Simulation summary

## La3ScAlS7 [P63]
DFT-r2SCAN results
E_f: -2.20 eV per atom

## AlGaO3 [Pna2_1, #33]
DFT-r2SCAN results
E_f: -2.67 eV per atom

## Mo2MgB2 [P4/mbm, #127]
DFT-r2SCAN results
E_f: -0.21 eV per atom

## Cd2Ni [Cmcm, #63]
DFT-r2SCAN results
E_f: 0.05 eV per atom

## GaInS2 [R3m, #160]
DFT-HSE06 results
E_f: -0.66 eV per atom

## VAsO3 [R-3]
r2SCAN+rVV10 results
E_f: -2.03 eV per atom

## Ag2In4Se7 [C2]
DFT-r2SCAN results
E_f: -0.59 eV per atom

## Gd6BeI12 [R-3]
DFT-r2SCAN results
E_f: -1.37 eV per atom

## Na3C6S [Immm]
DFT-PBEsol results
E_f: -0.29 eV per atom

## Bi2Al9CaSb7Te [R3m, #160]
DFT-r2SCAN results
E_f: -0.36 eV per atom

## PdP3 [Im-3, #204]
DFT-r2SCAN results
E_f: -0.29 eV per atom

## CrHf2Ge2TaN8 [P222_1, #17]
DFT-r2SCAN results
E_f: -0.97 eV per atom

## Al4GeO8 [C2/m, #12]
DFT-r2SCAN results
E_f: -2.96 eV per atom

## Hg2Zn3Se3 [Pmm2]
r2SCAN+rVV10 results
E_f: -0.56 eV per atom

## ZnPdO3 [C2/m]
r2SCAN+rVV10 results
E_f: -0.94 eV per atom

## BiLaCa4Te4 [I4/m, #87]
DFT-r2SCAN results
E_f: -1.77 eV per atom

## Ir3RuO8 [Immm, #71]
DFT-r2SCAN results
E_f: -1.02 eV per atom

## In2RbCsO3 [P2_13, #198]
DFT-r2SCAN results
E_f: -1.50 eV per atom

## Hf2Zn2LuF15 [P2/c, #13]
PBE0 results
E_f: -3.58 eV per atom

## chalcopyrite CdSiAs2 [I-42d, #122]
DFT-HSE06 results
E_f: -0.19 eV per atom
measured: formation enthalpy -74.5 kJ/mol

## AuBiPb2CaS5 [Cm, #8]
rev-vdW-DF2 results
E_f: -0.77 eV per atom

## Cd2MgRbCsTe4 [Ima2, #46]
r2SCAN+rVV10 results
E_f: -0.96 eV per atom

## AgCa [Cmcm, #63]
r2SCAN+rVV10 results
E_f: -0.28 eV per atom
measured: formation enthalpy -56 kJ/mol (alpha-TlI type, solution calorimetry)

## BiB3O6 [Pca21]
DFT-r2SCAN results
E_f: -2.30 eV per atom

## AlCuGeSiAs4 [I-4, #82]
DFT-HSE06 results
E_f: -0.20 eV per atom

## Y4CdMo3O16 [P2/c]
DFT-r2SCAN results
E_f: -2.88 eV per atom

## Al4Mo2YB [I4/mmm, #139]
DFT-r2SCAN results
E_f: -0.05 eV per atom

## RbGaSb4 [Pnma]
r2SCAN+rVV10 results
E_f: -0.32 eV per atom

## Os2FeHf5O [P4/mmm, #123]
DFT-r2SCAN results
E_f: -0.96 eV per atom

## Ti2PbBaO6 [Amm2, #38]
DFT-r2SCAN results
E_f: -2.97 eV per atom

## Cd17La2 [R-3m, #166]
DFT-r2SCAN results
E_f: -0.23 eV per atom

## Cs14Rb4O7 [P-3]
DFT-r2SCAN results
E_f: -0.91 eV per atom